- CsMg<sub>3</sub>ZnNAs<sub>2</sub> (Pmm2): PET-OMat-S (machine-learned potential) mean atomic volume 22.9 Å³/atom
- dicobalt nitride (Pbcn): DFT-r2SCAN density of states within about 0.4 eV of the Fermi energy 0.939 states/eV per atom, modulus of rigidity (Hill average) 88.19 GPa, E<sub>Hill</sub> 240.2 GPa, Poisson's ratio ν<sub>H</sub> in the Hill approximation 0.362, speed of sound (longitudinal, polycrystalline) 7.027 km s⁻¹, S-wave velocity of the polycrystalline material 3.270 km s⁻¹
- Sb2GeTe4 (I-4m2): DFT (LDA) (remark: doubtful: it includes the strain energy of another functional's geometry) ΔH<sub>f</sub> 0.04 eV/atom; vs experiment: Sb2GeTe4 (layered tetradymite-like, R-3m): formation enthalpy -79.14 kJ/mol (298 K, silver-saturated, extrapolated from 455-505 K, EMF of galvanic cells)
- alpha-UH2O4, +3% (100) biaxial strain: DFT-PBEsol mean atomic volume 10.8 Å³/atom; vs experiment: unstrained UH2O4 (Pbca): volume 12.59 Å³/atom (diffraction)
- Ru<sub>6</sub>Al<sub>4</sub>SiGe (C2/m), +0.5% uniaxial strain parallel to [100]: WC density of states within about 0.4 eV of the Fermi energy 0.571 states/eV per atom
- Ag2HgSnTe4 (Fmm2): DFT-r2SCAN mean atomic volume 34.0 Å³/atom
- Al5Sb3Se3 (Pmm2), +1.6% uniaxial strain along [010]: DFT-r2SCAN mean atomic volume 28.7 Å³/atom
- UCoAl<sub>4</sub> intermetallic (P-62m), +2% uniaxial strain parallel to [0001]: DFT-PBEsol lattice constant a 8.993 Å, unit-cell edge length c 4.141 Å, density 6.953 g/cm3, mean nearest-neighbor separation 2.546 Å, shortest center-to-vertex distance in the Co coordination polyhedron 2.323 Å, maximum distance from Co to its first-shell neighbors 2.724 Å; vs experiment: unstrained UCoAl4 (P-62m): a = 9.161, c = 4.114 Å (293 K, diffraction)